Calculated properties

When Ta₂Sb₂SO in P1̄ is calculated with MACE-MPA-0 (machine-learned potential), the V/N is 20.7 A^3/atom.
We ran r2SCAN on Al₃NiLuLa₂Ge₂ in Amm2 and found that its V/N is 21.0 A^3/atom.
We ran PBEsol on Ga₆Ta₅ in Cmmm and found that its V/N is 16.1 A^3/atom.
We ran PBEsol on Nb7Co6 in R-3m and found that its V/N is 13.8 A^3/atom.
We ran r²SCAN+D3(BJ) on HfTa₂S₂Se₄ in P3m1 (at 4 GPa) and found that its V/N is 21.0 A^3/atom.
We ran PBEsol on Mo₅Ti₃ in P4/mmm (biaxially strained by -1.2% in the (110) plane) and found that its V/N is 15.1 A^3/atom.
We ran PBEsol on AgRuF₆ in P3̄1c (at 10 GPa) and found that its V/N is 11.7 A^3/atom.
When Mo₃Se₄Te₂ in P3m1 (at 3 GPa) is calculated with rev-vdW-DF2, the V/N is 21.5 A^3/atom.
We ran PBEsol on anhydrous phase B (Mg₁₄Si₅O₂₄) and found that its V/N is 9.8 A^3/atom. Measurements on Mg14Si5O24 (Pbam) find a volume of 9.72 Å³/atom (diffraction).
When ordered Al₀.₆₂₅Ga₀.₃₇₅As in Pmm2 is calculated with SevenNet-l3i5 (machine-learned potential), the V/N is 23.7 A^3/atom.
When Mg6Te5Se in C2/m (-1.2% uniaxial strain along [010]) is calculated with r2SCAN, the V/N is 25.1 A^3/atom.
When In2TaNbO8 in P2 is calculated with LAK, the V/N is 12.5 A^3/atom.
We ran PET-OMat-S (machine-learned potential) on 2H-BaNiO3 in P63/mmc and found that its V/N is 13.6 A^3/atom. When it is measured, the volume is 13.20 Å³/atom (diffraction).
When Cu₅Ag in P2/m is calculated with r2SCAN, the V/N is 12.5 A^3/atom.
When Al3Te2Se2 in C2/m (+1.5% biaxial strain in the (100) plane) is calculated with PET-MAD-S 1.6 (machine-learned potential), the V/N is 24.1 A^3/atom.
When TiCdRb₂O₄ in I4̄ is calculated with HSE06, the V/N is 19.0 A^3/atom.
We ran PBEsol on Pb4SSe2Te in R3m (R3m order with 30% unlike pairs) and found that its V/N is 28.9 A^3/atom.
We ran r²SCAN+D3(BJ)-ATM on C₁₆H₁₁ClO in P1 (biaxially strained by -0.5% in the (001) plane) and found that its V/N is 10.0 A^3/atom. Experimentally, unstrained C16H11ClO (P1) has a volume of 10.22 Å³/atom (100 K, diffraction).
We ran PBEsol on Zn₅MgS₆ in C222 (uniaxial strain ε = -2% along [001]) and found that its V/N is 19.7 A^3/atom.
When Cu₂Ni in Cmmm is calculated with r2SCAN, the V/N is 11.1 A^3/atom.
When Ta₂B in I4/mcm is calculated with r²SCAN-L, the V/N is 13.7 A^3/atom. In experiments on it, the volume is 13.56 Å³/atom (diffraction).
When Mg₂Ni₃Y₃N₂ in R3̄m is calculated with r2SCAN, the V/N is 16.8 A^3/atom.
We ran LDA on NbMoWReSe8 in Pmm2 and found that its V/N is 19.2 A^3/atom.
We ran OFR2 on HfTaW2C4 in C2/m and found that its V/N is 11.0 A^3/atom.
We ran r²SCAN+D3(BJ) on ordered Al₀.₅In₀.₂₅Ga₀.₂₅Se₀.₅S₀.₅ in Cm (Cm ordering, 67% unlike pairs) and found that its V/N is 24.5 A^3/atom.
We ran SevenNet-0 (machine-learned potential) on Tl₃AsS₃ in R3m (biaxially strained by +0.8% in the (0001) plane) (remark: doubtful: it relaxed to a cell whose proportions differ from the given one's by over 8%) and found that its V/N is 29.6 A^3/atom. Experimentally, unstrained Tl3AsS3 (R3m) has a volume of 26.41 Å³/atom (diffraction).
When AlIn₂N₂As in P3m1 (biaxially strained by -1% in the (0001) plane) is calculated with GAM, the V/N is 18.3 A^3/atom.
When Ag₈Ge in I4/mmm is calculated with LDA, the V/N is 16.1 A^3/atom.
When Ti₆CO₂ in P3̄1m is calculated with HISS, the V/N is 12.1 A^3/atom.
When Zr6GaP2 in P-62m is calculated with PBEsol, the V/N is 18.8 A^3/atom.
When ordered HfSnS₃.₅Se₀.₅ in P3m1 is calculated with PET-OMAD-S+D3(BJ) (machine-learned potential), the V/N is 21.0 A^3/atom.
We ran MACE-MPA-0 (machine-learned potential) on CdCN₂ in R3̄m and found that its V/N is 13.8 A^3/atom. In experiments on it, the volume is 13.10 Å³/atom (diffraction).